First-principles data

crystal	symmetry	case	method	remark	result	experiment
NbCu₃	No. 225	-	PET-MAD-S 1.6 (machine-learned potential)	without LO-TO splitting	highest-frequency Γ mode without LO–TO splitting 239 cm⁻¹	-
Mn₈Ge	No. 139	(001) in-plane biaxial strain of +0.8%	HSEsol	-	D(E) averaged from about 0.2 eV below to about 0.2 eV above EF 0.521 states/eV per atom; strain-induced change in total energy 1.582 meV atom⁻¹; mean in-plane normal stress in the tension-positive convention 2.722 GPa	-
PdAg₆Au₂In₃	No. 156	-	DFT (PBEsol)	-	crystallographic density Dx 11.64 g cm⁻³; mean nearest-neighbour distance 2.780 angstrom; a-axis length 4.633 angstrom; cell parameter along the c axis 11.45 angstrom; avg. 1NN shell distance (Ag site) 2.938 angstrom	-
Cu₃Ge	No. 139	-	DFT (PBEsol)	-	ΔEf 0.0 eV per atom	-
Co₃Pd₂Si₅	No. 123	in the Co₃Ni₂Si₅ lattice	r2SCAN meta-GGA	doubtful: the cells may be in different spin or electronic states, so their differences needn't come from the stated change	K0 325 GPa	-
Ga₄Bi₃N	No. 221	-	DFT-LDA	-	D(E) averaged from about 0.2 eV below to about 0.2 eV above EF 0.561 states/eV per atom	-
Pd₂Cu₁₃	No. 2	(001) in-plane biaxial strain of +3%	r2SCAN meta-GGA	-	a-axis length 5.893 angstrom; lattice constant b 5.943 angstrom; cell parameter along the c axis 6.307 angstrom; crystallographic density Dx 9.441 g cm⁻³; mean nearest-neighbour distance 2.498 angstrom; distance from copper to the closest atom in its first coordination shell 2.482 angstrom	-
Fe₆CoSi₇	No. 123	-	HSE06 hybrid DFT	-	D(E) averaged from about 0.4 eV below to about 0.4 eV above EF 0.083 states/eV per atom; spin polarization P close to the Fermi level 25.27 %; highest spin magnetic moment among all atomic sites 1.127 μB	-
TaW₂Ti₄Cu₂	No. 12	-	DFT (PBEsol)	-	D(E) averaged from about 0.2 eV below to about 0.2 eV above EF 1.015 states/eV per atom; Voigt–Reuss–Hill shear modulus 46.92 GPa; Young's modulus (Voigt–Reuss–Hill average) 128.4 GPa; Hill-averaged Poisson ratio 0.369; vL (polycrystal) 4.623 km/s; transverse sound velocity vt of the polycrystalline aggregate 2.109 km/s	-
CuScS₂	No. 115	in the CuInS₂ lattice	HSE06 hybrid DFT	-	theoretical smallest valence-to-conduction band gap at the same k-point 2.960 eV; median energy of optical transitions 6.008 eV	unstrained CuScS2 (P3m1): smallest direct gap 2.3 eV (optical absorption)
AuIn₂SnBi	No. 156	-	r2SCAN+rVV10	-	ΔEf 0.0 eV per atom	-
V₁₅Fe	No. 65	-	r2SCAN meta-GGA	-	a-axis length 5.926 angstrom; lattice constant b 8.357 angstrom; cell parameter along the c axis 8.410 angstrom; crystallographic density Dx 6.538 g cm⁻³; mean nearest-neighbour distance 2.543 angstrom; distance from vanadium to the closest atom in its first coordination shell 2.510 angstrom	-
LiGaSnSe₄	No. 82	-	MACE-MPA-0 (machine-learned potential)	-	volume per atom 27 A^3/atom	-
MnF₆	No. 148	-	PBEsol+SOC	-	highest spin magnetic moment among all atomic sites 1.002 μB; highest atom-resolved orbital moment mL in absolute value 0.066 μB	-
Ti₅Ir	No. 12	-	DFT-LDA	-	theoretical electronic band gap 0.0 eV	-
NbCu2Al	P4/mmm	-	DFT (PBEsol)	-	ΔEf -0.1 eV per atom	-